PBEsol predicts that Pb2BaSrS6 (I-42m) (pressurized to 3 GPa) has a lattice constant a of 6.774 Å, a lattice constant c of 11.40 Å, a density of 5.280 g/cm³, a mean distance to the nearest neighbour of 2.566 Å, a shortest distance from Ba to its first shell of neighbours of 3.119 Å and a longest distance from Ba to its first shell of neighbours of 3.387 Å.
MACE-MPA-0 (machine-learned potential) predicts that TaCu (R-3m) has a shear modulus (Hill average) of 34.09 GPa, a Young's modulus (Hill average) of 94.64 GPa, an elastic constant C11 of 199.7 GPa, an elastic constant C12 of 136.0 GPa, an elastic constant C13 of 86.24 GPa and an elastic constant C33 of 251.1 GPa.
PBEsol predicts that NbVC (P4/nmm) has a density of states within about 0.2 eV of the Fermi level of 0.444 states/eV per atom.
PBE+D3(BJ) gives MoSSe (P-6m2) (under biaxial strain of +0.8% in the (0001) plane) an energy relative to the unstrained cell of 1.651 meV/atom and a mean in-plane stress, positive in tension of 1.953 GPa.
PBE predicts that wurtzite CuCl (P63mc) (-1% uniaxial strain along [1-100]) has a mean transverse strain of 0.388 %.
LDA gives Ge2SbGaTe5 (P3m1) (under biaxial strain of +1.5% in the (0001) plane) a volume of 27 Å³/atom.
PBEsol gives C14 Mn2Zr (P6_3/mmc) a density of 8.070 g/cm³, a mean distance to the nearest neighbour of 2.556 Å, a lattice constant a of 4.858 Å, a lattice constant c of 8.098 Å and a mean distance from the Zr site to its 16 nearest neighbours of 2.898 Å. When it is measured, a = 5.03, c = 8.22 Å (MgZn2 type (C14)).
PBE predicts that sulvanite-type copper tantalum sulfide has a lowest optical phonon at the zone centre (negative if imaginary) of 82.75 cm⁻¹, a mean electronic relative permittivity of 6.035, a long-wavelength refractive index (mean over directions) of 2.457 and a birefringence (extraordinary less ordinary index) of 0.000. As measured, Cu3TaS4 (P-43m) has a refractive index of 2.19 (film, at 852 nm, optical interference fringes).
PBEsol gives AlZr2HfN4 (Pmm2) an energy of formation of -1.7 eV/atom.
SevenNet-l3i5 (machine-learned potential) gives V6GeSi (Pm-3) (-1.2% uniaxial strain along [001]) a volume of 13 Å³/atom.
PET-OMat-S (machine-learned potential) gives a 2D slab of Zr2MoHfTe8 an energy of formation of -0.6 eV/atom.
PET-OMat-S+D3(BJ) (machine-learned potential) predicts that Ga2TeSe (R3m) (remark: without LO-TO splitting) has a top optical phonon of 284 cm-1.